Calculated properties

orthorhombic germanium(II) sulfide (Pnma, orthorhombic)
functional: optB88-vdW
remark: doubtful: it includes the strain energy of another functional's geometry
E_f: -0.5 eV per atom
lab value: formation enthalpy -69 kJ/mol (298 K)

TiGeSi2O8 (C2)
functional: MACE-MPA-0 (machine-learned potential)
E_f: -2.7 eV per atom

Cd5S2Se2Te (I-4m2, tetragonal)
functional: r2SCAN meta-GGA
E_f: -0.7 eV per atom

BaSrZrSnO6 (Pmmm, orthorhombic)
functional: MACE-MPA-0+D3(BJ) (machine-learned potential)
E_f: -3.0 eV per atom

Bi4Sb2Te4S5, 2D sheet
functional: vdW-DF-C09
remark: doubtful: it includes the strain energy of another functional's geometry
E_f: -0.2 eV per atom

In2SeS (R3m, rhombohedral)
functional: r2SCAN+D4
remark: doubtful: it includes the strain energy of another functional's geometry
E_f: -0.7 eV per atom

GeBi2Te4 (R-3m, rhombohedral), 2D sheet, 1 layer
functional: r2SCAN+rVV10
E_f: -0.2 eV per atom

PbSi7 (R3m)
functional: PET-OMAD-S (machine-learned potential)
E_f: 0.2 eV per atom

GeSiO4 (I-4)
functional: MACE-MPA-0 (machine-learned potential)
E_f: -2.4 eV per atom

InGaAsSb (Pmm2, orthorhombic)
functional: SevenNet-l3i5+D3(BJ) (machine-learned potential)
E_f: -0.1 eV per atom

SnGeSi14 (Amm2, orthorhombic)
functional: PET-MAD-S 1.6 (machine-learned potential)
E_f: 0.0 eV per atom

In2Al2Se3S3 (C2, monoclinic)
functional: GGA-PBEsol
E_f: -0.7 eV per atom

LaTaO4 (lanthanum orthotantalate) (P2/c, monoclinic)
functional: MACE-MPA-0 (machine-learned potential)
E_f: -3.4 eV per atom

Mo3FeCo2B3 (Amm2)
functional: GGA-PBE
remark: doubtful: it includes the strain energy of another functional's geometry
E_f: -0.4 eV per atom

Nb4SiCN2 (I4/mmm, tetragonal)
functional: PET-MAD-S 1.6 (machine-learned potential)
E_f: -0.6 eV per atom

Al3InSb3As (R3m, rhombohedral)
functional: GGA-PBEsol
E_f: -0.1 eV per atom

Ge2AsP (Cm, monoclinic)
functional: PBE+D3(BJ)
E_f: 0.0 eV per atom

Sn2GeSeTe2 (P3m1, trigonal)
functional: PET-MAD-S 1.6 (machine-learned potential)
E_f: -0.2 eV per atom

InGa3O6 (Cm, monoclinic)
functional: PBEsol+D3(BJ)
remark: doubtful: it includes the strain energy of another functional's geometry
E_f: -1.8 eV per atom

3R-MoSSe
functional: r2SCAN meta-GGA
remark: doubtful: it includes the strain energy of another functional's geometry
E_f: -0.8 eV per atom

Si3CGe2 (Imm2, orthorhombic)
functional: GGA-PBE
E_f: 0.2 eV per atom

In3NPSb (P3m1, trigonal)
functional: GGA-PBEsol
E_f: 0.1 eV per atom

PbAl2O4 (Ama2)
functional: SevenNet-0+D3(BJ) (machine-learned potential)
E_f: -2.6 eV per atom

SiHfO4 (P4/nbm, tetragonal)
functional: GGA-PBEsol
E_f: -3.2 eV per atom
lab value: SiHfO4 (I41/amd): formation enthalpy -2050 kJ/mol (powder, 298 K, drop solution calorimetry)

Be3ZnSSe3 (R3m)
functional: MACE-MPA-0+D3(BJ) (machine-learned potential)
E_f: -0.8 eV per atom

PdAuSn8 (C222, orthorhombic)
functional: GGA-PBEsol
E_f: -0.2 eV per atom

ScInCd2Al2O8 (Pm, monoclinic)
functional: r2SCAN meta-GGA
remark: doubtful: it includes the strain energy of another functional's geometry
E_f: -2.5 eV per atom

CaCdF4 (C2/m, monoclinic)
functional: PBEsol+D3
remark: doubtful: it includes the strain energy of another functional's geometry
E_f: -3.3 eV per atom

InGa5P3Sb2As (Pm, monoclinic)
functional: MS2
remark: doubtful: it includes the strain energy of another functional's geometry
E_f: -0.2 eV per atom

W4S7Te (Cm)
functional: PBE+D3(BJ)
E_f: -0.8 eV per atom

Cr3MnGaAl (P4mm, tetragonal)
functional: PET-OMat-S (machine-learned potential)
E_f: -0.1 eV per atom

γ-InSe (R3m)
functional: DFT-LDA
E_f: -0.5 eV per atom
lab value: formation enthalpy -118 kJ/mol (rhombohedral, 298 K)